Calculations on hexagonal KCaCO3F [P-6m2, No. 187] ((0001)-plane biaxial strain: -3.6%, cell clamped out of plane) with GLLB-SC yield a computed min. direct gap of 8.534 eV. Calculations on anti-Ruddlesden-Popper Sr4Sb2O [I4/mmm, No. 139] (under +4.5% shear between [100] and [001]) with HSE06@PBE yield a computed min. direct gap of 1.752 eV. With PBE0@PBE, we obtain for tetragonal BaCdAsF [P4/nmm, No. 129] a computed min. direct gap of 2.359 eV. With hybrid DFT (HSE06), we obtain for an isolated sheet of MoS2 (molybdenum disulfide) a computed min. direct gap of 2.367 eV. With HSE06@PBE, we obtain for BaSrF4 [P4/nmm] (-0.5% biaxial strain in the (001) plane) a computed min. direct gap of 8.992 eV. With GFN1-xTB (tight binding), we obtain for HfZr3S8 [P1] (-1.6% uniaxial strain along [100]) a computed min. direct gap of 0.762 eV. With HSE06@PBE, we obtain for tetragonal ordered Si0.5Ge0.5 [I-4m2, No. 119] (uniaxial [110] strain of +1%) a computed min. direct gap of 1.075 eV. With GFN1-xTB (tight binding), we obtain for 15R-silicon carbide [R3m, No. 160] (biaxially strained by +0.75% in the (0001) plane) a computed min. direct gap of 3.122 eV. As measured, unstrained SiC (3C, F-43m) has a smallest direct gap of 6.0 eV (298 K). Calculations on Li2CdSnS4 [I-42m] with DFT (LDA) yield a computed min. direct gap of 1.702 eV. In the lab, Li2CdSnS4 (Pmn21) shows a band gap of 3.26 eV (powder, diffuse reflectance). Calculations on KGe3P3 [Pmc21] (-1.2% biaxial strain in the (001) plane) with HSE03 yield a computed min. direct gap of 1.962 eV. With DFT (PBE), we obtain for monoclinic HfSi3O8 [C2/m, No. 12] (lattice fixed to that of GeSi3O8) a computed min. direct gap of 3.582 eV. Calculations on tetragonal LuTaO4 (lutetium tantalate) [P-4m2, No. 115] with HSE06+D3(BJ)-ATM yield a computed min. direct gap of 4.340 eV. Calculations on monoclinic ordered Mg0.375Cd0.625O [Pm, No. 6] with DFT (PBE) yield a computed min. direct gap of 0.643 eV. Calculations on tetragonal BaZrS2F2 [P4mm, No. 99] with DFT (PBEsol) yield a computed min. direct gap of 0.201 eV. Calculations on trigonal S (sulfur) [P3_221, No. 154] (biaxially strained by +1.5% in the (0001) plane) with PBEsol+D3 yield a computed min. direct gap of 1.678 eV. With DFT (LDA), we obtain for orthorhombic In2GaP3 [C222_1, No. 20] a computed min. direct gap of 0.522 eV. With GW (G0W0 from PBE), we obtain for trigonal Al3PAsSb [P3m1, No. 156] a computed min. direct gap of 1.309 eV. Calculations on GaIn5N6 [P3m1] with hybrid DFT (HSE06) yield a computed min. direct gap of 0.888 eV. With HSE06@PBE, we obtain for orthorhombic In4SnSiO10 [Amm2, No. 38] a computed min. direct gap of 3.106 eV. With hybrid DFT (HSE06), we obtain for rhombohedral ordered Sc0.5In0.5N [R-3m, No. 166] (biaxially strained by +2% in the (0001) plane) a computed min. direct gap of 2.569 eV. With DFT (PBEsol), we obtain for trigonal ZrPtS4 [P-3m1, No. 164] a computed min. direct gap of 0.980 eV. With PBE+rVV10L, we obtain for orthorhombic ordered SnSe0.5Te0.5 [Amm2, No. 38] ((001)-plane biaxial strain: +3%, cell clamped out of plane) (remark: doubtful) a computed min. direct gap of 0.464 eV. Calculations on trigonal ZrSnS4 [P3m1, No. 156] (under +4.5% shear between [1-100] and [0001]) with PBE+D3(BJ) yield a computed min. direct gap of 1.513 eV. Calculations on tetragonal Na6O2BrI [P4/mmm, No. 123] ((100)-plane biaxial strain: +1%, cell clamped out of plane) with DFT (PBE) yield a computed min. direct gap of 1.863 eV.